Computed values

HSE06+SOC gives conduction-band electrons in ZrGe2O6 (C2/c, monoclinic) a S (300 K, doping 1e+18 cm⁻³) of -488 uV/K, a S (300 K, doping 1e+19 cm⁻³) of -295 uV/K, a S (300 K, doping 1e+20 cm⁻³) of -134 uV/K and a S (300 K, doping 1e+21 cm⁻³) of -41 uV/K.
Measurements on CsSmCdTe3 (Cmcm) find a volume of 37.87 Å³/atom (293 K, diffraction). r²SCAN+rVV10 predicts that CsSmCdTe3 (Cmcm, orthorhombic) has a mean atomic volume of 38 A^3/atom.